DFT results

[PET-MAD-S 1.6 (machine-learned potential)] Hf₂SiN₄ in #227, +2% (111) biaxial strain: energy relative to the unstrained cell = 15.60 meV/atom, mean in-plane stress, positive in tension = 10.66 GPa
[PBEsol] Fe3Co2 in Fmmm, +2.25% biaxial strain in the (001) plane: net moment = 2.18 μB per atom
[PBE] ScY₃O₆ in #164: volume = 14.9 Å³ per atom
[r²SCAN] Fe₃AlSi in #221: largest spin moment on one atom = 2.167 μB
[HSE06@PBE] WMoTe₄, freestanding sheet: electron affinity = 3.19 eV
[r²SCAN] BaSrHf₂O₆ in #123, +1.5% shear, axes [110] and [001]: mean distance to the nearest neighbour = 2.227 Å, shortest distance from Hf to its first shell of neighbours = 2.040 Å, longest distance from Hf to its first shell of neighbours = 2.095 Å
[PBEsol] PbGe₂Te₃ in #164, +1% (0001) biaxial strain: energy relative to the unstrained cell = 1.411 meV/atom, mean in-plane stress, positive in tension = 0.803 GPa
[HSE06@PBE] GeS, freestanding sheet, at the lattice parameters of GeSe: calculated band gap = 2.13 eV
[PBEsol+SOC] fluorite CdF2 in Fm-3m: calculated band gap = 2.72 eV [measured: optical gap 8.0 eV (reflection spectroscopy)]
[PET-OMat-S+D3(BJ) (machine-learned potential)] YInAl₂N₄ in #123 (remark: without LO-TO splitting): top optical phonon = 758 cm⁻¹
[r²SCAN] gamma-Ca2SiO4 in Pnma, -1.5% biaxial strain in the (001) plane: hole mass (harmonic mean over directions) = 3.627 m_e, energy relative to the unstrained cell = 3.648 meV/atom, mean in-plane stress, positive in tension = -2.566 GPa
[LDA] Co₃NiGe₄ in #146, +1.6% (0001) biaxial strain: energy relative to the unstrained cell = 5.895 meV/atom, mean in-plane stress, positive in tension = 4.858 GPa
[PBEsol] Ni3Cu4Al5 in Cmm2: volume = 12.9 Å³ per atom
[PBEsol] AgCoO2 in R-3m: calculated smallest direct gap = 0.418 eV
[r²SCAN] Hf4S2Se3Te3 in P3m1: density of states within about 0.4 eV of the Fermi level = 0.148 states/eV per atom
[MACE-MPA-0 (machine-learned potential)] PrTiO₂S in #123 (remark: not the ground state): volume = 15.1 Å³ per atom
[PET-OMAD-S (machine-learned potential)] Ba₂ZrTiO₆ in #123, under uniaxial strain of +2.4% in the [100] direction: volume = 13.7 Å³ per atom
[optB88-vdW] LuHgAlC₂ in #115: mean electron mass = 0.19 electron masses
[MACE-MPA-0 (machine-learned potential)] RbK2Mn2F7 in I4/mmm, +1.5% biaxial strain in the (001) plane, other dimensions held (remark: not the ground state): lowest optical phonon at the zone centre (negative if imaginary) = 56.75 cm⁻¹
[optB88-vdW] GeC₃O₈ in #5: hole mass (harmonic mean over directions) = 2.012 m_e
[PET-OMat-S (machine-learned potential)] Hf₄Zr₃C₃N₄ in #107: energy of formation = -1.50 eV per atom
[CHGNet 0.3.0 (machine-learned potential)] Ba₄FeNiO₈ in #7, +1.5% (001) biaxial strain: volume = 17.9 Å³ per atom
[PBEsol] Sc₄InN₅ in #12, +2% (001) biaxial strain: mean electron mass = 0.47 electron masses
[PET-MAD-S 1.6+D3(BJ) (machine-learned potential)] Rb2PtI6 in Fm-3m, +3% biaxial strain in the (001) plane, other dimensions held (remark: without LO-TO splitting): top optical phonon = 182 cm⁻¹